[PBEsol] ordered Cd0.5Zn0.5Se (P3m1, #156) (remark: without LO-TO splitting): maximum zone-center phonon frequency (no LO-TO splitting) = 209 cm^-1
[LDA] SnZnO2 (P4mm, #99), external pressure of 3 GPa: computed minimum vertical band gap = 1.317 eV
[PBE] CuPt-ordered InGaAs2 (R3m), +1.6% biaxial strain in the (0001) plane: energy relative to the unstrained structure = 4.564 meV/atom, average in-plane stress (σ_xx + σ_yy)/2 (tensile > 0) = 1.725 GPa
[MACE-MPA-0+D3(BJ) (machine-learned potential)] vacancy-ordered double perovskite potassium hexabromostannate(IV) (Fm-3m, #225), ε_biax = +1.5% in the (001) plane: volume per atom = 32.8 Å³ per atom
[PET-MAD-S 1.6+D3(BJ) (machine-learned potential)] ordered Sc0.8Ga0.2N (R3m, #160): lowest Γ-point phonon frequency excluding acoustic modes (imaginary reported as negative) = 66.12 cm^-1
[LDA] NbMoS3Se (P3m1, #156), ε_biax = +2.4% in the (0001) plane: near-Fermi-level density of states (DOS, window half-width ≈ 0.2 eV) = 0.469 states/eV per atom
[PBE] B1 indium mononitride, cell parameters taken from ZrN: K_0 = 222 GPa; vs experiment: unstrained InN (Fm-3m): bulk modulus = 170 GPa
[PET-OMat-S (machine-learned potential)] M'-yttrium orthotantalate, +2% uniaxial deformation along [010]: volume per atom = 12.8 Å³ per atom; vs experiment: unstrained YTaO4 (P2/c): volume = 12.21 Å³/atom (diffraction)